First-principles data

At the DFT-r2SCAN level, the rubidium indium sulfide RbInS₂ (space group C2/c) shows a V/N of 30.2 Å^3/atom. As measured, it has a volume of 29.33 Å³/atom (diffraction).
At the r2SCAN+D4 level, cubic TaN shows a heat of formation of -1.03 eV per atom. When TaN (hexagonal) is measured, the formation enthalpy is -251 kJ/mol (298 K).